DFT results

At the r²SCAN level, ordered In₀.₃₇₅Ga₀.₆₂₅P [R3m] shows an atomic volume of 22.3 Å^3/atom.
According to GFN1-xTB (tight binding), ordered Si₀.₃Ge₀.₇ [R3m] (under biaxial strain of +1% in the (0001) plane) has an atomic volume of 23.9 Å^3/atom.
At the r²SCAN level, ZnPbSSe [P3m1] shows an atomic volume of 25.5 Å^3/atom.
According to r²SCAN, Ru₂CaBa₃O₉ [P3̄m1] has an atomic volume of 13.8 Å^3/atom. When Ru2CaBa3O9 (P63/mmc) is measured, the volume is 14.64 Å³/atom (diffraction).
According to BEEF-vdW, CS₁₄ [R3̄m] (under 6 GPa pressure) has an atomic volume of 21.0 Å^3/atom. Experimentally, CS14 (R-3m) at ambient pressure has a volume of 25.30 Å³/atom (diffraction).
According to r²SCAN, CoNiSi₂ [P2₁] has an atomic volume of 10.8 Å^3/atom.
At the r2SCAN+rVV10 level, ordered Ta₀.₅Nb₀.₅Co₃ [P4/mmm] shows an atomic volume of 11.7 Å^3/atom.
At the BEEF-vdW level, W4STe7 [P3m1] shows an atomic volume of 25.9 Å^3/atom.
At the PET-OMat-S (machine-learned potential) level, cubic double perovskite TaAlSr₂O₆ (uniaxially strained by +2.4% along [001]) shows an atomic volume of 12.3 Å^3/atom.
According to r²SCAN, Al₆P₂As₃Sb [Pmm2] has an atomic volume of 23.0 Å^3/atom.
According to PET-OMAD-S (machine-learned potential), Al₃PSb₂ [I4̄m2] (under biaxial strain of -3% in the (001) plane) has an atomic volume of 25.1 Å^3/atom.
At the HSE level, Y4Sc2C3 [C2/m] shows an atomic volume of 21.3 Å^3/atom.